{"formula": "Nb2CN", "sg": "R-3m", "case": "(10-10) surface, 5.4 Å film", "xc": "DFT-PBE", "remark": "doubtful: it includes the strain energy of another functional's geometry", "surface energy γ [J m-2]": 2.6}
{"formula": "Ca3LaSi8", "sg": "P-4m2", "case": "neutral calcium-site vacancy (site 2 of 2), supercell size: 24 atoms, reference: pure elements", "xc": "MACE-MPA-0 (machine-learned potential)", "defect formation enthalpy ΔHf [eV]": 2.6}
{"formula": "Cd4ZnS2Se3 (100)", "sg": "Imm2", "case": "film 8.3 angstroms in thickness", "xc": "DFT-PBEsol", "nearest-neighbor distance averaged over all atoms [Å]": 2.442, "vertical distance between the film's topmost and bottommost nuclei [Å]": 6.953, "minimum atomic pair distance r_min [Å]": 2.255}
{"formula": "Bi2InSbTe6", "sg": "Cm", "case": "2D form, layer count 1", "xc": "PBE+D3(BJ)", "CBM effective mass [m_e]": 0.32}
{"formula": "Al4B4N7As", "sg": "Pm", "xc": "DFT (LDA)", "DOS within ~0.4 eV of EF [states/eV per atom]": 0.056}
{"formula": "c-boron arsenide (110)", "case": "film 10.1 angstroms in thickness", "experimental value": "bulk BAs (zinc blende, F-43m): smallest direct gap = 4.12 eV (300 K, spectroscopic ellipsometry)", "xc": "PBE0@PBE", "calculated minimum direct band gap [eV]": 3.119}
{"formula": "SnGe6Si", "sg": "P3m1", "case": "neutral tin-site vacancy, supercell size: 32 atoms, reference: pure elements", "xc": "DFT-r2SCAN", "defect formation enthalpy ΔHf [eV]": 2.1}
{"formula": "NbNiAl2 (100)", "sg": "I-4m2", "case": "film 3.8 angstroms in thickness", "xc": "DFT-PBE", "workfunction [eV]": 3.9}
{"formula": "HgCd2S2Se (11-20)", "sg": "P3m1", "case": "film 8.4 angstroms in thickness", "xc": "DFT-PBEsol", "calculated band-gap energy [eV]": 1.2}
{"formula": "GeBi2Te4", "sg": "R-3m", "case": "2D form, 2L", "experimental value": "bulk GeBi2Te4 (R-3m): band gap = 0.2 eV (0 K)", "xc": "DFT-HSE06", "calculated band-gap energy [eV]": 1.0}
{"formula": "RuCoSi2", "sg": "P21", "case": "(100) surface, 4.6 Å film", "xc": "DFT-PBEsol", "DOS within ~0.2 eV of EF [states/eV per atom]": 0.936}
{"formula": "aluminum nitride (110)", "sg": "Fm-3m", "case": "film 5.7 angstroms in thickness", "experimental value": "AlN (P63mc): electron affinity = 1.9 eV", "xc": "DFT (LDA)", "EA [eV]": 4.0}
{"formula": "Ba4HfZrSn2O12", "sg": "I4/mmm", "xc": "SevenNet-0 (machine-learned potential)", "Voigt–Reuss–Hill shear modulus [GPa]": 87.67, "polycrystalline Young's modulus (Hill) [GPa]": 219.3, "Γ-point frequency of the computational cell's topmost phonon branch [cm⁻¹]": 768.8}
{"formula": "Nb5Se4", "sg": "I4/m", "xc": "GFN1-xTB (tight binding)", "DOS within ~0.4 eV of EF [states/eV per atom]": 1.501}
{"formula": "HfZrV2S3Se5", "case": "2D form", "xc": "DFT-PBEsol", "nearest-neighbor distance averaged over all atoms [Å]": 2.472, "thickness between the outermost atoms [Å]": 3.300, "cell length a [Å]": 3.453, "lattice parameter b [Å]": 12.00, "average distance between Hf and its 6 nearest neighbours [Å]": 2.567, "average distance between Zr and its 6 nearest neighbours [Å]": 2.571}
{"formula": "WMo3SeSTe6", "sg": "Pm", "xc": "DFT (LDA)", "remark": "doubtful: it includes the strain energy of another functional's geometry", "E_mix (ref. WMo3Se2Te6 and WMo3S2Te6, both Pm) [meV/atom]": -0.500}
{"formula": "dihafnium sulfide (10-10)", "sg": "P6_3/mmc", "case": "film 5.9 angstroms in thickness", "xc": "DFT-PBE", "workfunction [eV]": 4.0}
{"formula": "β-silicon nitride", "case": "neutral interstitial nitrogen, supercell of 28 atoms", "xc": "DFT-PBEsol", "max. displacement of host atoms [Å]": 0.820}
{"formula": "Ga2Al2P3Cl3 (100)", "sg": "C2", "case": "film 20.5 angstroms in thickness", "xc": "DFT-PBEsol", "nearest-neighbor distance averaged over all atoms [Å]": 2.350, "vertical distance between the film's topmost and bottommost nuclei [Å]": 19.18, "minimum atomic pair distance r_min [Å]": 2.275}
{"formula": "BiSbSe3", "sg": "R3m", "xc": "HSEsol", "remark": "doubtful: the step to a band edge, which was taken from another method's bands, may not hold here", "calculated minimum direct band gap [eV]": 0.148}
{"formula": "Si3Ge5", "sg": "Cm", "xc": "DFT-HSE06", "calculated band-gap energy [eV]": 0.8}
{"formula": "Fe2CoPt2Mn3", "sg": "C2/m", "xc": "DFT-r2SCAN", "magnetic moment [Bohr magnetons per atom]": 2.5}
{"formula": "α-cristobalite SiO2", "sg": "P41212", "case": "(001) surface, 7.0 Å film", "experimental value": "SiO2 (phase not stated): electron affinity = 0.9 eV", "xc": "HSE06@PBE", "EA [eV]": 4.0}
{"formula": "SiSn (10-10)", "sg": "P6_3mc", "case": "H-terminated 3.7 Å slab", "xc": "HSE06@PBE", "E_vac − E_VBM [eV]": 5.3}